{"compound": "Pb2CdS2Se", "space_group": "P1", "system": "(010) surface, 8.4 Å film", "method": "GGA-PBEsol", "electron affinity [eV]": 3.81}
{"compound": "ordered In0.75Ga0.25Te0.125Se0.875", "space_group": "Cm, monoclinic", "system": "isolated sheet, 1-layer slab", "method": "r2SCAN+D3(BJ)", "remark": "doubtful", "electron affinity [eV]": 4.05}
{"compound": "Fe2HfF8", "space_group": "I-42m, tetragonal", "system": "(110) facet, slab thickness = 7.0 Å", "method": "GGA-PBEsol", "electron affinity [eV]": 5.52}
{"compound": "CsYSnCl6", "space_group": "P312, trigonal", "system": "(11-20) facet, slab thickness = 3.6 Å", "method": "HSE12s", "electron affinity [eV]": 3.12}
{"compound": "TlCdBr3", "space_group": "Pnma, orthorhombic", "system": "(001) facet, slab thickness = 7.6 Å", "method": "SG4", "electron affinity [eV]": 3.02}
{"compound": "AuGaS2", "space_group": "Cc, monoclinic", "system": "(010) facet, slab thickness = 12.6 Å", "method": "rev-vdW-DF2", "electron affinity [eV]": 4.32}
{"compound": "2H-tungsten(IV) sulfide", "space_group": "P63/mmc, hexagonal", "system": "isolated sheet, 2-layer stack", "method": "r2SCAN+rVV10", "electron affinity [eV]": 3.95, "experimental value": "WS2 (R3m): electron affinity = 3.62 eV (film, 1 layer, inverse photoemission with UPS)"}
{"compound": "post-perovskite MgGeO3", "space_group": "Cmcm", "system": "(110) surface, 8.1 Å film", "method": "r²SCAN", "electron affinity [eV]": 3.78}
{"compound": "CaZnPH", "space_group": "P63mc", "system": "(11-20) surface, 9.9 Å film", "method": "BLYP", "electron affinity [eV]": 2.32}
{"compound": "HgPF6Br", "space_group": "P1", "system": "sheet, 2 layers", "method": "rVV10", "remark": "doubtful", "electron affinity [eV]": 9.85}
{"compound": "Te2Se", "space_group": "P63mc, hexagonal", "system": "isolated sheet, 4-layer stack", "method": "r2SCAN+D3(BJ)", "remark": "doubtful", "electron affinity [eV]": 5.83}
{"compound": "CsYCdBr6", "space_group": "P312, trigonal", "system": "(11-20) facet, slab thickness = 3.6 Å", "method": "optB88-vdW", "electron affinity [eV]": 3.13}
{"compound": "CsYbI3", "space_group": "Pnma, orthorhombic", "system": "(001) facet, slab thickness = 16.6 Å", "method": "r²SCAN", "electron affinity [eV]": 2.37}
{"compound": "SrAgBiSe3", "space_group": "P21/m, monoclinic", "system": "(010) facet, slab thickness = 4.2 Å", "method": "rev-vdW-DF2", "electron affinity [eV]": 3.67}
{"compound": "AuAsO4", "space_group": "I-4, tetragonal", "system": "(100) facet, slab thickness = 9.0 Å", "method": "HSE", "electron affinity [eV]": 5.72}
{"compound": "Ba2Se3", "space_group": "I41md, tetragonal", "system": "(110) facet, slab thickness = 8.6 Å", "method": "rev-vdW-DF2", "electron affinity [eV]": 3.12}
{"compound": "PuCl3 (plutonium(III) chloride)", "space_group": "P63/m, hexagonal", "system": "(0001) facet, slab thickness = 6.2 Å", "method": "LDA+U+SOC", "electron affinity [eV]": 3.95}
{"compound": "AgNCO", "space_group": "P21/m, monoclinic", "system": "isolated sheet, 1-layer slab", "method": "HSE06+D3", "electron affinity [eV]": 3.39}
{"compound": "ZnP2 (zinc diphosphide)", "space_group": "Pna21, orthorhombic", "system": "(100) facet, slab thickness = 13.8 Å", "method": "WC", "electron affinity [eV]": 3.52}
{"compound": "K2CdSnS4", "space_group": "I-42m, tetragonal", "system": "(100) facet, slab thickness = 15.4 Å", "method": "GGA-PBEsol", "electron affinity [eV]": 3.79}
{"compound": "Ge", "space_group": "P43212", "system": "(100) surface, 8.9 Å film, hydrogen-capped", "method": "r²SCAN", "electron affinity [eV]": 3.77}
{"compound": "AuBiO2", "space_group": "P21/m", "system": "(001) surface, 11.8 Å film", "method": "r2SCAN+D3(BJ)", "electron affinity [eV]": 3.17}
{"compound": "Pb5CdS6", "space_group": "C2/m, monoclinic", "system": "(010) facet, slab thickness = 18.5 Å", "method": "HISS", "electron affinity [eV]": 3.63}
{"compound": "CdZn2S3", "space_group": "Imm2, orthorhombic", "system": "(100) facet, slab thickness = 9.7 Å", "method": "rev-vdW-DF2", "electron affinity [eV]": 4.19}